Computed values

compound	space group	case	method	remark	result	measured
CaCoIrAs2	I-4m2	-	r2SCAN meta-GGA	-	field gradient Vzz (Co) -0.72 ×10²¹ V/m²	-
IrRh3Fe	P21/m	recoil-free γ-ray resonance absorption by iridium-193	r2SCAN meta-GGA	-	quadrupole splitting (Ir) 0.60 mm/s; field gradient Vzz (Ir) 3.74 ×10²¹ V/m²; field gradient's asymmetry (Ir) 0.52	-
AlGa2Y5	I4/mcm	-	r2SCAN meta-GGA	-	field gradient Vzz (Al) 0.64 ×10²¹ V/m²; field gradient's asymmetry (Al) 0.00	-
CuCePH	P-3m1	-	r2SCAN meta-GGA	-	mean Bader charge (Ce) 1.68 e; mean Bader charge (Cu) 0.05 e; mean Bader charge (P) -1.20 e; mean Bader charge (H) -0.53 e	-
Bi4U3	I-43d	-	r2SCAN+rVV10	-	energy above hull 18 meV/atom	-
FeSc6S2	P-62m	-	r2SCAN with spin–orbit coupling	-	orbital moments (spins along c, Fe) 0.041 μB; orbital moments (spins along a, Fe) 0.036 μB	-
monoclinic Bi2O3(10-1)/rhombohedral Ge4As2Te7(0001) heterojunction	-	-	r2SCAN+rVV10 with HSE06 band edges	this method missed its lab check	conduction offset (film less substrate) 1.65 eV	-
PtMn2Ti3	P4/mmm	-	r2SCAN meta-GGA	-	field gradient Vzz (Pt) -23.3 ×10²¹ V/m²; field gradient's asymmetry (Pt) 0.00	-
α-V2O5	Pmmn	Nb on V's site, in the growth that favours it most	r2SCAN+rVV10 with HSE06 band edges	further charges may be stable	formation energy with Fermi level at valence band top (charge +4) -1.46 eV; formation energy with Fermi level at valence band top (charge +3) -1.90 eV; formation energy with Fermi level at valence band top (charge +2) -1.03 eV; formation energy with Fermi level at valence band top (charge 0) 0.71 eV	-
AlScLa2O6	P21/c	scandium on the lanthanum site	r2SCAN with HSE06 band edges	-	transition level below conduction band (-1/-2) 0.26 eV	-
SnAg8Se6	Pmn21	r2SCAN-optimized structure	G0W0@r2SCAN, plus r2SCAN's shift by spin-orbit coupling	it relaxed far from the starting structure	calculated band gap 0.88 eV	band gap 0.8 eV (powder, optical absorption)
Cs2CuBrCl6	I4/mmm	-	r2SCAN+rVV10 shifted to the HSE06 gap	-	refractive index at 589 nm 1.36	-
TcCuCl6	C2/m	-	r2SCAN with spin–orbit coupling	-	magnetic anisotropy constant 0.44 MJ/m³	-
In4BiAgS8	R3m	-	r2SCAN meta-GGA	-	rms displacement at 298 K (S, c) 0.111 Å; rms displacement at 298 K (S, perpendicular to c) 0.105 Å	-
Pd8AuSn6	R-3	197Au Mössbauer spectrum	r2SCAN meta-GGA	-	quadrupole splitting (Au) 1.86 mm/s; field gradient Vzz (Au) 17.6 ×10²¹ V/m²; field gradient's asymmetry (Au) 0.00	-
cubic MgRh2O4(100)/kesterite Cu2ZnGeTe4(001) heterojunction	-	-	r2SCAN+rVV10 with HSE06 band edges	this method missed its lab check	valence offset (film less substrate) -1.28 eV; conduction offset (film less substrate) 1.51 eV	-
MgZrO3	R3c	-	r2SCAN meta-GGA	-	rms displacement at 298 K (Mg, c) 0.076 Å; rms displacement at 298 K (Mg, perpendicular to c) 0.071 Å; rms displacement at 298 K (Zr, c) 0.059 Å; rms displacement at 298 K (Zr, perpendicular to c) 0.059 Å; rms displacement at 298 K (O, c) 0.075 Å; rms displacement at 298 K (O, perpendicular to c) 0.071 Å	-
Al6TiSc5	Immm	-	r2SCAN meta-GGA	-	Neel temperature 122 K; mean field temperature 209 K; Curie Weiss temperature 14 K; magnon bandwidth 228 meV; fastest magnon speed 80 km/s	-
tetragonal Zr2Ni(101)/cubic PbS(100)	-	-	r2SCAN+rVV10 with HSE06 band edges	this method failed a lab check: a barrier's change between two metals on one substrate	electron barrier 0.07 eV	-
V2Te2O7F2	P-1	for T = 300 K	r2SCAN+U+rVV10	-	lattice thermal conductivity within one 100 nm grain (a) 2.6 W/(m K); lattice thermal conductivity within one 100 nm grain (c) 2.5 W/(m K)	-
ScMnN2	C2/m	-	r2SCAN with spin–orbit coupling	-	orbital moments (spins along b, Mn) -0.010 μB; orbital moments (spins along [101], Mn) -0.010 μB	-
RuCo2Cr	P4/mmm	-	r2SCAN meta-GGA	-	Curie Weiss temperature -394 K; spin wave stiffness 3540 meV Å²; exchange stiffness 45 pJ/m	-
Cs2TcI2Br4	I4/mmm	-	r2SCAN with spin–orbit coupling	-	orbital moments (spins along c, Tc) 0.015 μB; orbital moments (spins along c, I) 0.013 μB; orbital moments (spins along a, Tc) 0.073 μB; orbital moments (spins along a, I) -0.008 μB	-
Pd6AuBi	P4/mmm	197Au Mössbauer spectrum	r2SCAN meta-GGA	-	quadrupole splitting (Au) -0.21 mm/s; field gradient Vzz (Au) -2.00 ×10²¹ V/m²; field gradient's asymmetry (Au) 0.00	-